First-principles data

| Compound | Symmetry | System | experimental value | Functional | Result |
|---|---|---|---|---|---|
| CoFe3 | P4/mmm | +0.75% biaxial strain in the (001) plane | unstrained Fe0.75Co0.25 (alloy, Im-3m): saturation moment per atom = 2.45 μB (magnetization) | PBE | total magnetic moment per atom 2.27 μ_B/atom |
| ordered Mg0.75Zn0.25Se | P-43m, #215 | on the lattice of ZnCd3Se4 | - | PBE | average nearest-neighbour interatomic distance 2.603 angstrom; average distance from the Mg site to its 4 nearest neighbors 2.655 angstrom |